Zr5YN6 (No. 12), (0 1 0) facet, 4.9 Å thick film / MS-PBEl / work function: 2.7 eV
cadmium selenide (No. 5) / DFT-r2SCAN / volume: 25 Å³ per atom; vs lab value: CdSe (P63mc): volume = 28.05 Å³/atom (diffraction)
Sn2CdPb3Te6 (No. 6), neutral Sn vacancy defect (Vac(Sn)) (site 2 of 2), supercell of 24 atoms / TM / density of states within about 0.4 eV of the Fermi level: 0.260 states/eV per atom
CuTiZr (No. 107), (1 1 0) facet, 8.6 Å thick film / DFT-PBEsol / work function: 3.9 eV
MoTiZr2Se8 (No. 12), two-dimensional crystal, 1 ML / DFT (LDA) (remark: doubtful: it includes the strain energy of another functional's geometry) / formation energy: -0.9 eV per atom
ScSbSeTe2 (No. 12), two-dimensional crystal, 2-layer-thick film / rVV10 / ionization energy: 5.4 eV
VWS2Se2 (No. 1), Bi at the S position (Bi(S)) (site 4 of 4), 1 out of 8 / DFT-r2SCAN (remark: doubtful: the cells may differ in a second way, such as a distortion that only some of them made, so their differences needn't come from the stated change) / density of states within about 0.4 eV of the Fermi level: 0.489 states/eV per atom
CaCuAl, (100) film, about 14 Å thick (on the ordered crystal's own axes) / DFT-r2SCAN / density of states within about 0.2 eV of the Fermi level: 0.412 states/eV per atom
Co2AgCu (P3m1) / DFT-r2SCAN / formation energy: 0.2 eV per atom
LaMnRuP2 (I-4m2), (100) surface, 6.0 Å film / DFT-HSE06 (remark: doubtful) / work function: 3.6 eV
Hg2Zn3Se4Te (Cm) / DFT-HSE06 / theoretical band gap: 0.7 eV
Cu2SnTe3 (Cc) / DFT-PBEsol / volume: 28 Å³ per atom
platinum pernitride (No. 205), Mn at the Pt position (Mn(Pt)), with 12.5% manganese / DFT-r2SCAN / theoretical widest gap near the Fermi level: 0.764 eV / theoretical gap between filled and empty levels: 0.764 eV
MgRb2CsBr5 (No. 71), neutral Br vacancy defect (Vac(Br)) (next to 2 Mg), 36-atom simulation cell, with respect to the elemental phases / SCAN+rVV10 (remark: doubtful: it includes the strain energy of another functional's geometry) / formation energy: 4.4 eV
AlIn5Ga6O18 (P1) / DFT-r2SCAN / density: 4.738 g/cm³ / mean distance to the nearest neighbour: 1.875 Å / lattice constant a: 5.870 Å / lattice constant b: 5.948 Å / lattice constant c: 15.07 Å / mean distance from In to its 5 nearest neighbours: 2.129 Å
Ni2CoRu (No. 187), (11-20) facet, 5.1 Å thick film / DFT-PBEsol / mean distance to the nearest neighbour: 2.386 Å / distance between the film's outermost nuclei: 3.700 Å / shortest distance between two atoms: 2.331 Å
Zn6Cu5 (No. 71), neutral antisite Zn on the Cu sublattice (Zn(Cu)) (site 2 of 3), supercell size: 33 atoms, chemical potential limit: Cu-rich / DFT-r2SCAN / formation energy: 0.3 eV
ZrTiPt2Si2 (R3m), (11-20) surface, 6.3 Å film / DFT-r2SCAN / surface energy: 2.2 J/m²
Pt4YGe (No. 51) / DFT-PBEsol / lowest optical phonon at the zone centre (negative if imaginary): 47.37 cm⁻¹
AlPd2Sr (No. 59), (0 1 0) facet, 10.3 Å thick film / DFT-r2SCAN / surface energy: 1.2 J/m²
GaCuY2 (No. 225), (1 1 0) facet, 9.9 Å thick film / mBEEF (remark: doubtful: it includes the strain energy of another functional's geometry) / surface energy: 1.1 J/m²
ZrHfCTe (No. 164) / r²SCAN+SOC (remark: doubtful: it includes the strain energy of another functional's geometry) / formation energy: -1.0 eV per atom
CuScBaTe3 (No. 11), (0 1 0) facet, 8.5 Å thick film / DFT-HSE06 / ionization energy: 5.2 eV
Ga8InAg6 (No. 148), neutral antisite Ga on the Ag sublattice (Ga(Ag)), supercell of 30 atoms / r²SCAN+rVV10 / density of states within about 0.4 eV of the Fermi level: 0.277 states/eV per atom
Au2SrBa4O8 (No. 139), La at the Ba position (La(Ba)), 1 out of 12 / r²SCAN+D4 (remark: doubtful: the moment doesn't fit the electron count, so bands are partly filled on this k-mesh) / net spin moment of the cell: 0.556 μB / largest spin moment on one atom: 0.123 μB
V7Ru (I4/mmm), (100) surface, 6.3 Å film / HSE12 (remark: doubtful: it includes the strain energy of another functional's geometry) / surface energy: 3.1 J/m²
Sr6N2BiSb (Fm-3m) / PBE0@PBE / theoretical band gap: 1.8 eV
CuAg2PTe4 (No. 82), Cd at the Ag position (Cd(Ag)) (site 2 of 2), 1 out of 8 / DFT-r2SCAN / substitution energy: -0.3 eV
GaRuF6 (No. 148), neutral F vacancy defect (Vac(F)), supercell of 32 atoms / LDA+U / net spin moment of the cell: 5 μB / largest spin moment on one atom: 1.961 μB
Ca4IrO6 (R-3c) / DFT-r2SCAN / largest spin moment on one atom: 0.604 μB; vs lab value: ordered moment = 0.42 μB (for Ir, 4 K, neutron powder diffraction)
Al2Si2O7 (P21/c), (010) surface, 9.3 Å film / PBEsol+D3(BJ) / electron affinity: 3.7 eV
ZnPd2Zr3 (No. 99), neutral Pd vacancy defect (Vac(Pd)) (14-fold site), 24-atom simulation cell, with respect to the elemental phases / DFT-r2SCAN / formation energy: 2.2 eV